First-principles data

RPBE gives ordered Zr0.5Hf0.5Si (Pmmm, no. 47) an average volume per atom of 18 Å3/atom.
PBE+U predicts that GdCo9As2 (I41/amd) has an average volume per atom of 13 Å3/atom.
r²SCAN predicts that Ca1 Ga2 Hf1 O6 (R-3, no. 148) (under an applied pressure of 3 GPa) has an average volume per atom of 13 Å3/atom.
SevenNet-l3i5+D3(BJ) (machine-learned potential) gives BaZrPb2O7 (Imma) an average volume per atom of 15 Å3/atom.
GGA-PBEsol gives fluorite-type CoSi2 an average volume per atom of 12 Å3/atom. As measured, it has a volume of 12.87 Å³/atom (diffraction).
GGA-PBE predicts that EuGe2-type BaSi2 has an average volume per atom of 26 Å3/atom. As measured, it has a volume of 25.20 Å³/atom (diffraction).
GGA-PBE gives Nb1 O6 Pb2 Ti1 (P4/mmm, no. 123) (uniaxial [110] strain of +3%) an average volume per atom of 13 Å3/atom.
PBE+D3 gives As2 Mg3 (Pn-3m, no. 224) an average volume per atom of 23 Å3/atom. In experiments on As2 Mg3 (Pn-3m), the volume is 22.70 Å³/atom (diffraction).
GGA-PBEsol predicts that Lu2CoIn3 (P63/mmc) (no spin) has an average volume per atom of 21 Å3/atom.
PET-MAD-S 1.6 (machine-learned potential) gives ordered Hf0.5Zr0.5SiO4 (I-4m2, no. 119) (+0.8% biaxial strain parallel to (001)) an average volume per atom of 11 Å3/atom.
Stillinger-Weber (force field) gives ordered Cd0.5Zn0.5Se0.5S0.5 (I2_12_12_1, no. 24) an average volume per atom of 24 Å3/atom.
PET-OMat-S (machine-learned potential) gives Li3Cu2SbO6 (C2/m) an average volume per atom of 10 Å3/atom.
r²SCAN+rVV10 gives Pt1 S1 Te1 (P3m1, no. 156) an average volume per atom of 21 Å3/atom.
PET-MAD-S 1.6 (machine-learned potential) predicts that ZnSiN2 (P3m1) (+1% uniaxial strain along [0001]) has an average volume per atom of 11 Å3/atom.
GFN1-xTB (tight binding) predicts that Nb1 Pt3 S6 Se2 (P2/m, no. 10) (-3% biaxial strain parallel to (100)) has an average volume per atom of 17 Å3/atom.
AM05 gives cubic perovskite YAlO3 (Pm-3m, no. 221) an average volume per atom of 10 Å3/atom. In the lab, YAlO3 (P63/mmc) shows a volume of 12.34 Å³/atom (diffraction).
GGA-PBEsol predicts that ordered Ta0.5Nb0.5TiSi2 (Pmmm, no. 47) (under an applied pressure of 2.5 GPa) has an average volume per atom of 15 Å3/atom.
SevenNet-0+D3(BJ) (machine-learned potential) gives Cd2 Mg3 Se6 Zn1 (P1, no. 1) (Cm ordering, 50% unlike pairs) an average volume per atom of 26 Å3/atom.
SevenNet-l3i5 (machine-learned potential) predicts that defect chalcopyrite CdIn2Te4 (I-4) (+1.6% uniaxial strain along [001]) has an average volume per atom of 38 Å3/atom. In experiments on unstrained CdIn2Te4 (I-4), the volume is 34.10 Å³/atom (diffraction).
GGA-PBE predicts that Ba1 Mg1 O7 Te2 (Ama2, no. 40) (uniaxial [100] strain of +1.5%) has an average volume per atom of 15 Å3/atom. Measurements on unstrained Ba1 Mg1 O7 Te2 (Ama2) find a volume of 14.04 Å³/atom (296 K, diffraction).
PBE+U predicts that EuIr2C2 (Fddd) has an average volume per atom of 15 Å3/atom.
PET-MAD-S 1.6+D3(BJ) (machine-learned potential) gives Bi1 Li3 Te3 (R3c, no. 161) an average volume per atom of 28 Å3/atom.
PET-OMat-S (machine-learned potential) predicts that FePt (Pm-3m) (remark: not the ground state) has an average volume per atom of 14 Å3/atom. As measured, FePt (P4/mmm) has a volume of 13.70 Å³/atom (diffraction).
GGA-PBEsol gives Co1 Nb1 (Pm-3m, no. 221) an average volume per atom of 14 Å3/atom.